Crystal, Space group, Method, Remark, Result, observed
BaMnGe3O9, P-6c2, r2SCAN+rVV10, -, max. atomic moment 2.48 Bohr magnetons; saturation magnetisation μ_0M_s 0.00 T; energetic preference for ferromagnetism over the lowest-lying alternative ordering -7 meV per magnetic atom, -
VMn2H2, #12, r²SCAN, -, max. atomic moment 3.20 Bohr magnetons; saturation magnetisation μ_0M_s 0.00 T; absolute value of the spin polarization at E_F 0.0 %; energetic preference for ferromagnetism over the lowest-lying alternative ordering -200 meV per magnetic atom, -
NiFeO(AsO4), #15, PBE+U, -, max. atomic moment 3.89 Bohr magnetons; saturation magnetisation μ_0M_s 0.00 T; energetic preference for ferromagnetism over the lowest-lying alternative ordering -69 meV per magnetic atom, -
LiFe2N2, #9, r²SCAN, -, max. atomic moment 3.02 Bohr magnetons; saturation magnetisation μ_0M_s 0.00 T; energetic preference for ferromagnetism over the lowest-lying alternative ordering -498 meV per magnetic atom, -
Cu2GeO4, #129, r²SCAN, -, max. atomic moment 0.61 Bohr magnetons; saturation magnetisation μ_0M_s 0.00 T; energetic preference for ferromagnetism over the lowest-lying alternative ordering -63.2 meV per magnetic atom, "Cu2GeO4 (I41/amd): ordered moment 0.89 μB (for Cu, 2 K, neutron powder diffraction)"
FeGeVO5, C2/c, r2SCAN+U, -, max. atomic moment 3.98 Bohr magnetons; saturation magnetisation μ_0M_s 0.37 T; energetic preference for ferromagnetism over the lowest-lying alternative ordering -92 meV per magnetic atom, -
BaFeNiAs2, #119, r²SCAN, -, max. atomic moment 2.73 Bohr magnetons; saturation magnetisation μ_0M_s 0.00 T; absolute value of the spin polarization at E_F 0.0 %; energetic preference for ferromagnetism over the lowest-lying alternative ordering -196 meV per magnetic atom, -
Co2F6·3H2O, #8, r2SCAN+rVV10, -, max. atomic moment 3.03 Bohr magnetons; saturation magnetisation μ_0M_s 0.00 T; energetic preference for ferromagnetism over the lowest-lying alternative ordering -261 meV per magnetic atom, -
Cr2CoB2, #71, r²SCAN, -, max. atomic moment 1.34 Bohr magnetons; saturation magnetisation μ_0M_s 0.00 T; absolute value of the spin polarization at E_F 0.0 %; energetic preference for ferromagnetism over the lowest-lying alternative ordering -44 meV per magnetic atom, -
Sc4RhCd, #216, r²SCAN, the magnetic order is undecided, max. atomic moment 0.08 Bohr magnetons; saturation magnetisation μ_0M_s 0.05 T; absolute value of the spin polarization at E_F 28 %, -
HfMnIr2, Fm-3m, PBE, -, max. atomic moment 3.87 Bohr magnetons; saturation magnetisation μ_0M_s 0.89 T; absolute value of the spin polarization at E_F 21 %; energetic preference for ferromagnetism over the lowest-lying alternative ordering 23 meV per magnetic atom, -
K3CrO4, I-42m, PBE, -, max. atomic moment 0.72 Bohr magnetons; saturation magnetisation μ_0M_s 0.07 T; absolute value of the spin polarization at E_F 100 %; energetic preference for ferromagnetism over the lowest-lying alternative ordering 1 meV per magnetic atom, -
LaMn2NF4, #88, r2SCAN+U, -, max. atomic moment 4.08 Bohr magnetons; saturation magnetisation μ_0M_s 0.00 T; energetic preference for ferromagnetism over the lowest-lying alternative ordering -36 meV per magnetic atom, -
VRu2Si2, #12, PBE, -, max. atomic moment 1.47 Bohr magnetons; saturation magnetisation μ_0M_s 0.00 T; absolute value of the spin polarization at E_F 0.0 %; energetic preference for ferromagnetism over the lowest-lying alternative ordering -47 meV per magnetic atom, -
FeTiSiO5, #9, r2SCAN+U, -, max. atomic moment 3.52 Bohr magnetons; saturation magnetisation μ_0M_s 0.00 T; energetic preference for ferromagnetism over the lowest-lying alternative ordering -8 meV per magnetic atom, -
LuMnCo4, #216, r²SCAN, -, max. atomic moment 3.89 Bohr magnetons; saturation magnetisation μ_0M_s 1.45 T; absolute value of the spin polarization at E_F 77 %; energetic preference for ferromagnetism over the lowest-lying alternative ordering 107 meV per magnetic atom, -
Li2OsNbO6, R3, r²SCAN, -, max. atomic moment 1.24 Bohr magnetons; saturation magnetisation μ_0M_s 0.00 T; energetic preference for ferromagnetism over the lowest-lying alternative ordering -92 meV per magnetic atom, -
Gd2CBr, #166, r2SCAN+rVV10, -, max. atomic moment 7.03 Bohr magnetons; saturation magnetisation μ_0M_s 2.01 T; absolute value of the spin polarization at E_F 22 %; energetic preference for ferromagnetism over the lowest-lying alternative ordering 4.9 meV per magnetic atom, -
CsNiPdF5, #74, r2SCAN+U, -, max. atomic moment 1.74 Bohr magnetons; saturation magnetisation μ_0M_s 0.00 T; energetic preference for ferromagnetism over the lowest-lying alternative ordering -7 meV per magnetic atom, -
AgF2, #61, HSE06, -, max. atomic moment 0.59 Bohr magnetons; saturation magnetisation μ_0M_s 0.00 T; energetic preference for ferromagnetism over the lowest-lying alternative ordering -45 meV per magnetic atom, "ordered moment 0.66 μB (orthorhombic, for Ag, 4.2 K)"
Ba2Co2O5, #15, PBE+U, -, max. atomic moment 2.67 Bohr magnetons; saturation magnetisation μ_0M_s 0.00 T; energetic preference for ferromagnetism over the lowest-lying alternative ordering -264 meV per magnetic atom, -
K2CuMnCl6, #128, r2SCAN+U+rVV10, -, max. atomic moment 4.33 Bohr magnetons; saturation magnetisation μ_0M_s 0.20 T; energetic preference for ferromagnetism over the lowest-lying alternative ordering 1 meV per magnetic atom, -
TiCl2F, #131, r2SCAN+U, the magnetic order is undecided, max. atomic moment 0.68 Bohr magnetons; saturation magnetisation μ_0M_s 0.13 T; energetic preference for ferromagnetism over the lowest-lying alternative ordering 0.0 meV per magnetic atom, -
Nb2Co3Ga2, #160, r²SCAN, -, max. atomic moment 1.36 Bohr magnetons; saturation magnetisation μ_0M_s 0.00 T; absolute value of the spin polarization at E_F 0.0 %; energetic preference for ferromagnetism over the lowest-lying alternative ordering -17 meV per magnetic atom, -
Mn4Rh5Ge, #166, r2SCAN+rVV10, -, max. atomic moment 3.90 Bohr magnetons; saturation magnetisation μ_0M_s 0.00 T; absolute value of the spin polarization at E_F 0.0 %; energetic preference for ferromagnetism over the lowest-lying alternative ordering -14 meV per magnetic atom, -
CrCl2, #71, r2SCAN+U+rVV10, -, max. atomic moment 3.39 Bohr magnetons; saturation magnetisation μ_0M_s 0.00 T; energetic preference for ferromagnetism over the lowest-lying alternative ordering -16 meV per magnetic atom, "CrCl2 (distorted rutile, Pnnm): ordered moment 3.86 μB (for Cr)"
EuRh3B2H2, #65, r²SCAN, -, max. atomic moment 6.40 Bohr magnetons; saturation magnetisation μ_0M_s 0.92 T; absolute value of the spin polarization at E_F 38 %; energetic preference for ferromagnetism over the lowest-lying alternative ordering 5 meV per magnetic atom, -
LiMnGaAs2, #59, r2SCAN+rVV10, -, max. atomic moment 3.86 Bohr magnetons; saturation magnetisation μ_0M_s 0.00 T; energetic preference for ferromagnetism over the lowest-lying alternative ordering -377 meV per magnetic atom, -
YCo2B6, Cmmm, r²SCAN, -, max. atomic moment 0.47 Bohr magnetons; saturation magnetisation μ_0M_s 0.14 T; absolute value of the spin polarization at E_F 19 %; energetic preference for ferromagnetism over the lowest-lying alternative ordering 1 meV per magnetic atom, -
Hg2FeWO6, #12, r2SCAN+U, -, max. atomic moment 3.77 Bohr magnetons; saturation magnetisation μ_0M_s 0.00 T; energetic preference for ferromagnetism over the lowest-lying alternative ordering -15 meV per magnetic atom, -
KNaMn2O4, #59, r2SCAN+U+rVV10, -, max. atomic moment 3.31 Bohr magnetons; saturation magnetisation μ_0M_s 0.00 T; energetic preference for ferromagnetism over the lowest-lying alternative ordering -67 meV per magnetic atom, -
UGe2, #11, r²SCAN, -, max. atomic moment 2.25 Bohr magnetons; saturation magnetisation μ_0M_s 0.00 T; absolute value of the spin polarization at E_F 0.0 %; energetic preference for ferromagnetism over the lowest-lying alternative ordering -47 meV per magnetic atom, "UGe2 (Cmmm): saturation magnetisation 0.24 T; UGe2 (orthorhombic, Cmmm): ordered moment 1.48 μB (for U)"